Compound & Space group & Case & Theory & Calculated energy band gap [eV] & expt. \\
\hline
AuNiSn & P4/nmm & - & HSE06 & 0.0 & - \\
Pd3Zn & Pmmm & cell parameters taken from Rh3Zn & rev-vdW-DF2 & 0.0 & - \\
Ca2RhLiN & P4/mmm & - & PBEsol & 0.0 & - \\
VGa & Cmcm & +1.5% equibiaxial strain in (001) & HSE06 & 0.0 & unstrained VGa (phase not stated): band gap = 0 eV (a metal, no gap) \\
ordered YSb0.2P0.8 & Immm & shear strain of +2.25% between the [010] and [001] directions & HSE06 & 0.0 & - \\
wurtzite cadmium(II) sulfide & - & +1.5% axial strain in the [1-100] direction & HSE06 & 2.0 & unstrained CdS (P63mc): band gap = 2.5 eV (298 K) \\
Al2NP & Pmc21 & at 12 GPa & PBEsol & 0.5 & - \\
ordered Cd0.25Hg0.75O & Pm-3m & - & HSE06 & 0.0 & - \\
Na2Ga2OSe3 & C2 & uniaxially strained by +1% along [010], zero transverse strain & HSE06 & 2.7 & - \\
SrAgAsO4 & Cmcm & - & MN12-SX & 3.1 & - \\
Hf2Zr3In & P4/mmm & - & MS-B86bl & 0.0 & - \\
CdPbAs2 & I-42d & cell parameters taken from CdSnAs2 & SCAN+rVV10 & 0.0 & - \\
cubic Laves phase NbCo2 & - & +2% equibiaxial strain in (001) & SCAN & 0.0 & unstrained NbCo2 (MgCu2 type, Fd-3m): band gap = 0 eV (a metal, no gap) \\
BaRh3Al2 & P6/mmm & - & HISS & 0.0 & - \\
Rb2SeCl4I2 & I4/m & - & WC & 1.6 & - \\
LiInS2 (lithium indium sulfide) & Pmn21 & - & HSE06 & 2.2 & LiInS2 (orthorhombic wurtzite-type (beta-NaFeO2 type), Pna21): band gap = 3.72 eV (single crystal, 80 K, optical absorption edge) \\
CdAg2ZrS4 & I-4 & - & HSE06 & 2.6 & - \\
Ir3ZnGa2 & P4/mmm & - & HSE12s & 0.0 & - \\
γ-magnesium hydride & Pbcn & relaxed from the Pbcn phase & r2SCAN & 4.3 & - \\
Ga2InNAs2 & Imm2 & - & HSEsol+SOC & 0.3 & - \\
ordered In0.5Ga0.5P0.5Sb0.5 & P3m1 & shear strain of +6.75% between the [0001] and [1-100] directions & r2SCAN & 0.3 & - \\
BaTe (barium telluride) & P63/mmc & at 1.5 GPa & LDA & 1.3 & - \\
LaCuO3 & R-3c & +2.4% axial strain in the [0001] direction & HSE06 & 0.0 & - \\
B2PN & I-42d & - & GLLB-SC & 3.5 & - \\
CuInSiO4 & Imma & - & LAK & 0.6 & - \\
Pt6AuSb & Fm-3m & - & LDA & 0.0 & - \\
SrCaMgS3 & C2/c & cell parameters taken from SrCaMgSe3 & HSE06 & 3.4 & - \\
ordered Mg0.25Cd0.25Zn0.5S & I-42m & uniaxially strained by +1.5% along [110], zero transverse strain & DD-PBE0 & 3.4 & - \\
ordered Mg0.75Cd0.25O & C2/m & - & r2SCAN & 3.1 & - \\
wurtzite beryllia & - & - & evGW0@PBEsol & 10.7 & band gap = 10.6 eV (wurtzite) \\
CoPtNi & Imm2 & - & PBEsol+DMFT & 0.0 & - \\
RbGaAsH & P3m1 & - & GW (G₀W₀@HSE06) & 2.2 & - \\